First-principles data

ordered AgI0.5Br0.5 (I41/amd, #141) was studied in r²SCAN+rVV10, where its magnetic moment equals 0.00 μB per atom.
ordered Mg0.25Zn0.75Te (Pnma, #62) was studied in r²SCAN+rVV10, where its formation energy equals -0.61 eV per atom.
Within r2SCAN, L1₂-ordered Pd3Ag is found to have a formation energy of -0.03 eV per atom.
WS2 (dopant: Nb, doping density: 10^20.05/cm³, growth: 1100 °C at anion share 0.5) was studied in VASP (PBEsol with hybrid band edges), where its log10 of the holes per cm³ equals 19.01, its acceptor level equals 0.186 eV, its log10 of the solubility per cm³ equals 20.40 and its supersaturation equals -0.326 eV.
Within r2SCAN, CaAgP3O9 (P-1) is found to have an electronic permittivity by r2SCAN of 2.77.
Within HSE06+D3, PbCuOBr (P4/nmm) is found to have a theoretical least direct gap of 1.96 eV, a density of 7.52 g/cm³ and an energy above competing phases of 126 meV/atom.
Within PBE, the (1 1 1) facet of CsCl-type MgPd (Pm-3m, #221) is found to have a work function of 3.98 eV.
Within r²SCAN+rVV10, Ca3Be2F10 (P-1, #2) is found to have a volume of 11.9 Å³ per atom.
ordered Cs0.2K0.8F (I4/m, #87) was studied in r2SCAN, where its formation energy equals -2.89 eV per atom.
HfO2: polar orthorhombic HfO2 with 1 Sr and 2 H added, and 1 Hf and 1 O removed, in charge state +1, structure 857c56 was studied in our DFT code (PBEsol), where its energy from the start equals 0.49 eV.
ThIrSi3 (I4mm, #107) was studied in r²SCAN+rVV10, where its formation energy equals -0.86 eV per atom.
Ni5Al3Si7 (C2, #5) was studied in BEEF-vdW, where its density equals 4.60 g/cm³ and its states at Fermi level equals 0.20 per eV per atom.
Within r2SCAN, the (2-1-10) facet of ordered W0.25Mo1.75N3 (P1, #1) is found to have a surface energy of 2.69 J/m².
Within r²SCAN+U, BiMn2O6 (P-31m, #162) is found to have a density of 6.88 g/cm³.
Within r²SCAN+rVV10, the (110) surface of ZnInIO6 (P42nm) is found to have a semilocal ionisation energy of 8.52 eV and a semilocal electron affinity of 7.24 eV.
Ir3GaB2 (I-4m2, #119) was studied in r2SCAN, where its volume equals 11.9 Å³ per atom.
40 µm of 3C-AlGa3N4, doped to 2e15 cm⁻³ was studied in VASP (mBJ), where its breakdown voltage equals 7330 V, its peak field at breakdown equals 2.62 MV/cm, its log10 of the tunnelling current at breakdown equals -18 A/cm² and its field at which electrons ionise 10⁴ times per cm equals 3.87 MV/cm.
Within r²SCAN+rVV10, monoclinic tantalum ditelluride (C2/m, #12) is found to have a volume of 26.7 Å³ per atom. Experiment gives it a volume of 26.32 Å³/atom (diffraction).
Within r2SCAN, Ni11Bi3As10 (R-3m, #166) is found to have a volume of 16.1 Å³ per atom.
Within TASK, ordered Sr0.5Ca0.5ZnF4 (I-4, #82) is found to have a theoretical excess of the least direct gap over the band gap in TASK of 0.00 eV.
Within r2SCAN, RhPtGe2 (Pmn21, #31) is found to have a formation energy of -0.57 eV per atom.
Within our DFT code (PBEsol), SiO2: α-quartz with 1 Al, 1 N and 1 H added, and 2 O and 1 Si removed, in charge state +2, structure 0dd2d9 is found to have an energy from the start of -1.74 eV.
LiPbF3 (R3m, #160) was studied in r2SCAN, where its magnetic moment equals 0.00 μB per atom.
Within r2SCAN, BaPd2Ag (R-3m, #166) is found to have a volume of 21.3 Å³ per atom.
Within r2SCAN, Li2PdAu (Fm-3m, #225) is found to have a magnetic moment of 0.00 μB per atom.
Within HSE06, pyrochlore tungsten trioxide is found to have a theoretical band gap of 3.90 eV. As measured, WO3 (P21/c) has a band gap of 2.8 eV (approximate).
TlGaF4 (C2/c, #15) was studied in r²SCAN+rVV10, where its formation energy equals -2.67 eV per atom.
glaserite-type K3TmV2O8 was studied in r2SCAN, where its density equals 3.84 g/cm³ and its energy above competing phases equals -35 meV/atom.
TlZrSe2 (P-3m1, #164) was studied in r²SCAN+rVV10, where its volume equals 25.5 Å³ per atom.
Ir3Sn3B (P-62m, #189) was studied in r2SCAN, where its density equals 13.02 g/cm³, its energy above competing phases equals 228 meV/atom, its cohesive energy equals 5.40 eV/atom and its states at Fermi level equals 0.50 per eV per atom.
Within our DFT code (PBE), the HfN/HfO2(2.6 nm)/SiO2(0.4 nm) MOS structure whose oxygen plane contains 3 N is found to have a threshold voltage of -0.408 V, a log10 of the gate leakage of -2.40 A/cm², an effective work function of 3.79 eV and a work of separation of 7.95 J/m².
Within r2SCAN, SmCoSi2 (Cmcm, #63) is found to have a density of 6.61 g/cm³, an energy above competing phases of 6 meV/atom and a states at Fermi level of 0.46 per eV per atom.